Crystal  Symmetry  System  Method  Remark  Result  experiment
Al₂InP₂Sb  P3m1, no. 156  -  HSE06  doubtful: it includes the strain energy of another functional's geometry  formation energy per atom -0.37 eV per atom  -
BaNiZn  P6̄m2, no. 187  -  RPA@r²SCAN  -  formation energy per atom -0.13 eV per atom  -
AlGa₂InP₄  P3m1, no. 156  -  HSE06  without LO-TO splitting  ω_max(Γ) 452 cm-1  -
Co₂InY₂  Immm, no. 71  -  r²SCAN+rVV10  -  calculated E_g 0.00 eV  -
N₃PZr₄  Pm3̄m, no. 221  -  PBEsol  -  density 6.759 g/cm³; avg. NN distance r_NN 2.378 Å; a-axis lattice constant 4.756 Å; avg. distance from P to its 6 NNs 2.378 Å; avg. distance from N to its 6 NNs 2.378 Å  -
NbSnS2Se2  P-3m1  -2.4% biaxial strain in the (0001) plane  r²SCAN+D3(BJ)  -  volume 21.7 Å3/atom  -
TaNbWMo  P4mm  -  PBEsol+DMFT  -  calculated E_g 0.00 eV  -
wolframite-type MoNiO₄  -  +2% (010) biaxial strain  HSE06  not the ground state  lowest zone-center optical phonon frequency (negative if imaginary) 87.40 cm-1  -
Al₂As₄Ga₃P  R3m, no. 160  -  GFN1-xTB (tight binding)  without LO-TO splitting  ω_max(Γ) 355 cm-1  -
Sr2WO5  C2/c  -1.2% biaxial strain in the (001) plane  DSH  -  calculated E_g 5.18 eV  unstrained Sr2WO5 (Pna21): band gap 4.0 eV (powder, UV-vis diffuse reflectance)
Al₂Ga₃P₃Sb₂  Imm2, no. 44  -  r2SCAN  -  hole conductivity effective mass (directional harmonic mean) 0.263 m₀  -
CdHgSe₄Zn₂  Cm, no. 8  -  PBEsol  -  volume 25.3 Å3/atom  -
Ta2Zr5  I4/mmm  -  LAK  -  N(E) within ~0.2 eV of E_F 1.339 states/eV per atom  -
LiNTeTh  R3̄m, no. 166  -  optPBE-vdW  -  Debye temperature Θ_D from the average sound velocity 270.1 K  -
Cd₂MgPd₃Zn₂  Immm, no. 71  -  PBEsol  -  volume 15.7 Å3/atom  -
BiIn₃Te₄  I4/mmm, no. 139  -  PET-OMat-S (machine-learned potential)  -  volume 32.8 Å3/atom  -